B3 magnesium sulphide | r²SCAN | magnetic moment 0.00 μB/atom
gamma-nickel(II) orthosilicate | r²SCAN | maximum atomic magnetic moment μ_max 1.65 μ_B | saturation magnetisation μ_0M_s 0.00 T | magnetic energy difference ΔE = E_other − E_FM (lowest-energy other order) -4 meV per magnetic atom [experiment: Ni2SiO4 (Pnma): ordered moment = 2.03 μB (for Ni, 2 K, neutron powder diffraction)]
MgVO2 in R-3m | r2SCAN+U | magnetic moment 0.00 μB/atom
ilmenite-type magnesium metasilicate (0001) surface | r²SCAN | ionization potential (IP) 5.20 eV
Ca3Ni7C2 in R-3m, u: 6.0, j: 0.93, double counting: fixed, bands: pbesol, kelvin: 600 | PBEsol+DMFT at 600 K with U = 6 eV, J = 0.93 eV and a fixed double counting, paramagnetic | DMFT-calculated electronic gap of the paramagnet 0.0 eV | effective mass enhancement from dynamical mean-field theory 1.14 | γ per formula unit (DMFT) 8.7 mJ/(mol K²) | largest long-time local moment (z component, paramagnetic DMFT) 0.03 μ_B | largest instantaneous local magnetic moment along one axis from DMFT 0.99 μ_B
anti-Ruddlesden-Popper Ba4Bi2O, gap: HSE06, wavelength: 589, thickness: 500 | an independent-particle absorption spectrum with spin-orbit coupling (r2SCAN, with HSE06's shift) | calculated SOC-included offset of the absorption edge above E_g 0.09 eV | refractive index n at 589 nm (with SOC) 3.35 | birefringence at 589 nm with SOC 0.312
ZnVP2S6 in C2 | r2SCAN+rVV10 | atomic volume 19.7 Å^3/atom
Mn2CoSn in Imm2 | r²SCAN | magnetic moment 0.00 μB/atom [experiment: Mn2CoSn (F-43m): saturation moment per atom = 0.745 μB (polycrystal, 5 K, SQUID)]
TiFePt2 (111) surface in I4/mmm | r²SCAN | work function φ 4.46 eV
Fe7Ti5O18 in P1, transition: Curie | HSE06 fit to orders, Monte Carlo | Curie temperature from HSE06 energy mapping 112 K
LiCaAs in Pnma | HSE | calculated smallest direct band-gap energy E_g,dir 1.80 eV
MnF6 in P-1 | r2SCAN+U | ΔE_f -1.58 eV/atom
Hg5Te4S in R3m | HSE06+D3 | mass per unit volume 8.10 g/cc | energy relative to competing phases 29 meV/atom
strontium orthoarsenate in R-3m | diffusion Monte Carlo on cohesion (with LDA's fixed nodes) | DMC cohesive energy 5.13 eV/atom
ordered Mg0.5Zn0.5Te in P-4m2 | r2SCAN+rVV10 | shear modulus of elasticity 17 GPa | Young's modulus 46 GPa
Fe8Ga in I4/mmm | r2SCAN+DMFT at 600 K with a fixed double counting, paramagnetic | DMFT-calculated electronic gap of the paramagnet 0.0 eV | largest instantaneous local magnetic moment along one axis from DMFT 2.44 μ_B | DMFT persistent local moment 1.97 μ_B
Fe4Ni5 (110) surface in I4/mmm | r²SCAN | surface energy per unit area 2.56 J/m²
fluoro-tremolite Ca2Mg5Si8O22F2 | r²SCAN | bulk modulus B 88 GPa
chalcopyrite-type zinc silicon phosphide | the RPA on the bulk modulus (on r2SCAN's orbitals) | random phase approximation (RPA) bulk modulus B 94.7 GPa [experiment: bulk modulus = 97.5 GPa (powder)]
Ag2HgSiS4 in I-42m | HSE | calculated smallest direct band-gap energy E_g,dir 1.69 eV
LuTaC2 in R-3m | r²SCAN | atomic volume 12.4 Å^3/atom
TiTa2C2 (11-1) surface in C2/c | r²SCAN | surface energy per unit area 2.43 J/m²
Zr5Al3N in P63/mcm | r²SCAN | ΔE_f -0.80 eV/atom
ordered SrBr1.6Cl0.4 in P4/n | r²SCAN | mass per unit volume 4.09 g/cc | energy relative to competing phases -3 meV/atom | cohesive energy 4.00 eV/atom
Be2SeS in R3m | r²SCAN | atomic volume 15.8 Å^3/atom
KMgPO4·6H2O in P2_1 | r2SCAN+rVV10 | mass per unit volume 1.95 g/cc | energy relative to competing phases -5 meV/atom | cohesive energy 4.07 eV/atom
YNi2In in Pmma | revTPSS | mass per unit volume 7.74 g/cc | D(E_F) 0.70 per eV per atom
BaCa2Sb2 in P-3m1 | diffusion Monte Carlo on cohesion (with LDA's fixed nodes, against r2SCAN+rVV10) | DMC correction to the cohesive energy -0.30 eV/atom
CaIr3B2 in P6/mmm, (21-30) surface | r²SCAN | work function φ 3.87 eV
Pt5InSi in P4/mmm | GGA-PBEsol | bulk modulus B 228 GPa
BiSc6S4 in Cmcm | r²SCAN | mass per unit volume 4.65 g/cc | energy relative to competing phases 18 meV/atom | cohesive energy 5.17 eV/atom | D(E_F) 0.52 per eV per atom
Fe2Co5 in C2/m, (20-3) surface | r²SCAN | work function φ 4.85 eV